Q: What does AM05 give for rhombohedral GeSb2Se4 in R3m (remark: doubtful: it includes the strain energy of another functional's geometry)?
A: The formation energy is -0.23 eV per atom.

Task: estimate the PBEsol result for orthorhombic Au2O3 (010) in Fdd2 (12.8 Å thick film).
Answer: electron affinity 6.32 eV

Task: estimate the r2SCAN result for tetragonal TiWRu2 (110) in P4/mmm (10.4 Å thick film) (remark: doubtful: it includes the strain energy of another functional's geometry).
Answer: surface energy 2.60 J/m²

Q: What does PBEsol give for the (001) surface of RhNi2Al3 in C2/m (18.7 Å film)?
A: The work function is 4.85 eV.

Q: What does LDA give for Cd2Zn3S3Te2 in R3m?
A: The computed widest gap near the Fermi level is 0.241 eV and the computed gap between filled and empty levels is 0.241 eV.

Q: What does r2SCAN give for 1H-CaAlSi in P-6m2?
A: The lattice constant a is 4.189 Å and the lattice constant c is 4.411 Å.
In experiments on CaAlSi (P-6m2), a = 4.196, c = 4.414 Å (hexagonal 1H, flat AlSi planes, single crystal, synchrotron x-ray and neutron diffraction).

Q: What does PBE+D3(BJ) give for monoclinic CaCdI4 in P2/m?
A: The lattice constant a is 6.901 Å, the lattice constant b is 4.324 Å, the lattice constant c is 7.509 Å, the density is 4.892 g/cm³, the mean distance to the nearest neighbour is 3.037 Å and the β of the conventional cell is 90.32 °.

Q: What does HSE06 give for a sheet of WS2?
A: The electron affinity is 3.80 eV.